InGaPAs (R3m) by PBE => cell parameter a 4.131 Å, lattice parameter c 20.41 Å, calculated density 4.796 g/cm3, mean nearest-neighbour (NN) spacing 2.506 Å, shortest interatomic contact 2.479 Å
magnesium zinc oxide (MgZnO2) (P4/mmm), at a (001) biaxial strain of -1.5% by PBEsol => cell parameter a 2.959 Å, lattice parameter c 4.296 Å
LaMg2Al3 (P6/mmm), Cu substituting for Mg, 1 in 12 by PBEsol => cell parameter a 5.676 Å, lattice parameter c 4.542 Å, avg. dopant–NN distance (6 neighbors) 2.684 Å, volumetric strain based on volume per atom -1.737 %
indium gallium aluminum nitride (InGaAl2N4) (Pm) by PBE => cell parameter a 5.304 Å, lattice parameter b 3.247 Å, lattice parameter c 5.661 Å, calculated density 5.017 g/cm3, mean nearest-neighbour (NN) spacing 1.940 Å, average distance d_avg from Ga to the 4 nearest atoms 1.965 Å
indium aluminum nitride (InAlN2) (Pmn21), oxygen at the nitrogen position (O_N) (next to 3 Al and 1 In), 6.25% O substitution by r2SCAN => cell parameter a 3.294 Å, lattice parameter b 5.903 Å, lattice parameter c 5.287 Å, avg. dopant–NN distance (4 neighbors) 2.079 Å, volumetric strain based on volume per atom 0.792 %
hcp Co (P63/mmc), substitutional iron (Fe_Co), 6.25% Fe doping, -3% biaxial strain in the (0001) plane by PBE => cell parameter a 2.413 Å, lattice parameter c 4.139 Å, avg. dopant–NN distance (12 neighbors) 2.469 Å, volumetric strain based on volume per atom 0.798 %
CaFCl (P63/mmc) by PBE => cell parameter a 3.926 Å, lattice parameter c 8.414 Å
Hf2NbTi2C5 (Imm2) by r2SCAN => cell parameter a 3.174 Å, lattice parameter b 4.496 Å, lattice parameter c 15.86 Å, calculated density 8.890 g/cm3, mean nearest-neighbour (NN) spacing 2.215 Å, average distance d_avg from Ti to the 6 nearest atoms 2.218 Å
Re3Ir intermetallic (I4/mmm) by PBEsol => cell parameter a 3.861 Å, lattice parameter c 7.725 Å, calculated density 21.66 g/cm3, mean nearest-neighbour (NN) spacing 2.730 Å, shortest interatomic contact 2.730 Å
tungsten molybdenum nitride (W3MoN4) (P-6m2), oxygen at the nitrogen position (O_N) (next to 6 W), 1 out of 12 by r2SCAN => cell parameter a 5.715 Å, lattice parameter c 2.921 Å, avg. dopant–NN distance (6 neighbors) 2.317 Å, volumetric strain based on volume per atom 0.957 %
calcium chromium oxide (CaCrO4) (I41/amd) by PBE => cell parameter a 7.337 Å, lattice parameter c 6.314 Å, calculated density 3.050 g/cm3, mean nearest-neighbour (NN) spacing 1.785 Å, average distance d_avg from Cr to the 4 nearest atoms 1.657 Å [experiment: a = 7.242, c = 6.29 Å (chromatite), density 3.142 g/cm³ (chromatite, from unit cell)]
tantalum lead selenide (TaPbSe2) (P-6m2), tungsten at the tantalum position (W_Ta), 25% W substitution by r2SCAN => cell parameter a 3.445 Å, lattice parameter c 9.438 Å, avg. dopant–NN distance (6 neighbors) 2.562 Å, volumetric strain based on volume per atom -1.123 %
Si3Ge3N8 (Cc), selenium at the nitrogen position (Se_N) (site 4 of 8), 1 out of 16 by PBEsol => cell parameter a 8.210 Å, lattice parameter b 14.45 Å, lattice parameter c 5.768 Å, avg. dopant–NN distance (3 neighbors) 2.263 Å, volumetric strain based on volume per atom 6.916 %
hafnium titanium nitride (HfTi3N4) (Pmmm), phosphorus at the nitrogen position (P_N) (site 2 of 3), 25% P substitution by PBEsol => cell parameter a 3.083 Å, lattice parameter b 4.675 Å, lattice parameter c 6.350 Å, avg. dopant–NN distance (6 neighbors) 2.377 Å, volumetric strain based on volume per atom 15.62 %
CoCu intermetallic, thin film exposing the (11-20) face, ~7 Å thick by PBEsol => cell parameter a 4.169 Å, lattice parameter b 4.249 Å, mean nearest-neighbour (NN) spacing 2.362 Å, thickness between the outermost atoms 6.146 Å
NiCu2 intermetallic (I4/mmm) by PBEsol => cell parameter a 2.499 Å, lattice parameter c 10.59 Å, calculated density 9.325 g/cm3, mean nearest-neighbour (NN) spacing 2.481 Å, shortest interatomic contact 2.481 Å
indium gallium nitride (InGaN2) (P3m1), scandium at the indium position (Sc_In), 1 out of 9 by PBE => cell parameter a 3.390 Å, lattice parameter c 5.555 Å, avg. dopant–NN distance (4 neighbors) 2.084 Å, volumetric strain based on volume per atom -0.580 %
cobalt platinum nickel silicide (CoPtNi2Si4) (Pm) by r2SCAN => cell parameter a 5.187 Å, lattice parameter b 3.365 Å, lattice parameter c 5.780 Å, calculated density 7.961 g/cm3, mean nearest-neighbour (NN) spacing 2.294 Å, average distance d_avg from Co to the 10 nearest atoms 2.492 Å
lanthanum nickel phosphide (LaNi2P2) (I4/mmm), sulfur at the phosphorus position (S_P), 25% S substitution by r2SCAN => cell parameter a 3.846 Å, lattice parameter c 10.95 Å, avg. dopant–NN distance (5 neighbors) 2.467 Å, volumetric strain based on volume per atom 4.887 %
ReFeAs (P-62m) by PBE => cell parameter a 5.914 Å, lattice parameter c 3.918 Å
FePd (P63/mmc) by PBEsol => cell parameter a 2.683 Å, lattice parameter c 8.503 Å
Ti2SiGe (Pmmm), As substituting for Ge, 1 in 8 by PBEsol => cell parameter a 3.606 Å, lattice parameter b 3.735 Å, lattice parameter c 4.440 Å, avg. dopant–NN distance (12 neighbors) 2.811 Å, volumetric strain based on volume per atom 0.560 %
rutile TiO2 (P42/mnm) by PBEsol => cell parameter a 4.594 Å, lattice parameter c 2.943 Å, calculated density 4.270 g/cm3, mean nearest-neighbour (NN) spacing 1.944 Å, shortest interatomic contact 1.944 Å [experiment: a = 4.593, c = 2.961 Å (rutile), density 4.17 g/cm³ (rutile, given as specific gravity)]
2H-SiC (P63mc), gallium at the silicon position (Ga_Si), 1 out of 18 by r2SCAN => cell parameter a 3.083 Å, lattice parameter c 5.076 Å, avg. dopant–NN distance (4 neighbors) 2.001 Å, volumetric strain based on volume per atom 1.139 %
InGaSe2 (P-6m2), Ge substituting for Ga, 12.5% Ge by PBE+D3(BJ) => cell parameter a 3.917 Å, lattice parameter c 16.30 Å, avg. dopant–NN distance (4 neighbors) 2.569 Å, volumetric strain based on volume per atom 0.736 %
gold oxide (Au2O3) (Fdd2) by PBE => cell parameter a 10.59 Å, lattice parameter b 12.97 Å, lattice parameter c 4.047 Å, calculated density 10.55 g/cm3, mean nearest-neighbour (NN) spacing 2.000 Å, shortest interatomic contact 1.977 Å [experiment: a = 10.52, b = 12.827, c = 3.838 Å (diffraction, on the paper's own axes), density 11.33 g/cm³]
ZrNbN2 (P-6m2), O substituting for N, 1 in 18 by PBE => cell parameter a 3.068 Å, lattice parameter c 5.590 Å, avg. dopant–NN distance (6 neighbors) 2.298 Å, volumetric strain based on volume per atom 0.181 %
Al3Ga3PAs5 (P3m1), germanium at the arsenic position (Ge_As) (site 5 of 5), 1 out of 20 by LDA => cell parameter a 3.952 Å, lattice parameter c 19.43 Å, avg. dopant–NN distance (4 neighbors) 2.407 Å, volumetric strain based on volume per atom 0.054 %
Al3Ga3N5P (P3m1) by PBE => cell parameter a 3.268 Å, lattice parameter c 16.18 Å
ScPtIn (P31m) by PBEsol => cell parameter a 7.560 Å, lattice parameter c 3.446 Å
ScAgSn intermetallic (P31m) by r2SCAN => cell parameter a 7.152 Å, lattice parameter c 4.328 Å
2H-CdI2 by PBE+D3(BJ) => cell parameter a 4.241 Å, lattice parameter c 6.816 Å, calculated density 5.728 g/cm3, mean nearest-neighbour (NN) spacing 2.997 Å, average spacing between neighboring layers 6.816 Å [experiment: a = 4.24, c = 6.855 Å, density 5.67 g/cm³ (α (C6))]